* K2NiF4-type Ba$_2$ZrO$_4$, shear strain of +1.5% between the [001] and [100] directions: SevenNet-l3i5 (machine-learned potential) strain energy E$_s$ 0.589 meV atom⁻¹, τ$_{shear}$ 0.716 GPa
* Rb$_2$MoBr$_5$I in I4mm, tetragonal: HSE06 maximum spin magnetic moment on a single atom 1.756 Bohr magnetons
* BaSiF$_6$ (barium fluosilicate) in R-3, rhombohedral: PBEsol lowest Γ-point phonon frequency excluding acoustic modes (imaginary reported as negative) 80.27 cm⁻¹, strong optical absorption onset E$_{onset}$ at 10 μm⁻¹ 8.576 eV, R(589 nm) 4.029 %, real part of the complex refractive index at 589 nm 1.502, extinction coefficient at 589 nm 0.000, real part of the complex refractive index at 193 nm 1.616
* NaRuO3 in P21/c: r²SCAN0 (remark: doubtful) calculated band gap E$_g$ 1.16 eV
* ThCr2Si2-type BaPd$_2$As$_2$, at 4.5 GPa: HSE06 electronic DOS in a window of about ±0.2 eV centered on the Fermi energy 0.340 states/eV per atom
* SnSe$_2$ (stannic selenide) in P2$_1$/c, monoclinic: HSE06+D3 calculated direct band gap 2.436 eV; vs experiment: SnSe2 (CdI2 type, P-3m1): smallest direct gap = 1.97 eV (single crystal, 77 K, allowed direct transitions, optical absorption edge)
* C$_5$H$_8$NO$_3$PS in P2$_1$/c, monoclinic, at 4.5 GPa: HSE06+D3(BJ) mean atomic volume 8.6 Å³ per atom; vs experiment: C5H8NO3PS (P21/c) at ambient pressure: volume = 10.47 Å³/atom (180 K, diffraction)
* ordered Ga$_{0.875}$Al$_{0.125}$S in P3m1, trigonal: r²SCAN+D3(BJ) mean atomic volume 21.5 Å³ per atom
* Ga$_3$Al$_3$P$_4$As$_2$ in P3m1, trigonal: PBEsol+SOC C$_{13}$ 40.33 GPa, C$_{33}$ 161.1 GPa, C$_{44}$ 40.67 GPa, Poisson's ratio ν$_H$ in the Hill approximation 0.258, Vickers hardness (empirical model) 7.001 GPa, longitudinal wave velocity of the polycrystalline aggregate 6.195 km s⁻¹
* Mo$_3$Co$_3$Ni$_2$ in Pmm2, orthorhombic, constrained to the Mo$_3$Co$_3$Pt$_2$ lattice: AM05 calculated band gap E$_g$ 0.00 eV
* ordered In$_{0.5}$Ga$_{0.5}$P in P3m1, trigonal, +3% isotropic strain within the (0001) plane: HSE06 calculated band gap E$_g$ 0.98 eV; vs experiment: unstrained In0.5Ga0.5P (alloy, F-43m): band gap = 1.9 eV (295 K)
* Cd$_4$Cu$_2$S$_5$O in C2/m, monoclinic: PBEsol+DMFT max. long-lived d moment (PM state) 0.023 Bohr magnetons, maximum instantaneous local moment of a d shell 0.548 Bohr magnetons, quasiparticle mass renormalization 1.034
* VCu$_3$ in P6$_3$/mmc, hexagonal: PBEsol (remark: not the ground state) net magnetization 0.39 Bohr magnetons per atom
* ordered Mo$_{0.5}$W$_{0.5}$S$_{1.75}$Te$_{0.25}$ in P3m1, trigonal, -0.8% [11-20] uniaxial strain: r²SCAN+D3(BJ) mean atomic volume 18.6 Å³ per atom
* C$_8$H$_4$Cr$_2$O$_8$P$_2$ in Cmce, orthorhombic: r²SCAN (remark: doubtful) hole effective mass m$_h$* harmonically averaged over directions 5.330 m0
* orthorhombic LaInHgS₃ in Cmcm, no. 63, [100] axis strained uniaxially by +1%: r²SCAN average electron effective mass 0.57 m0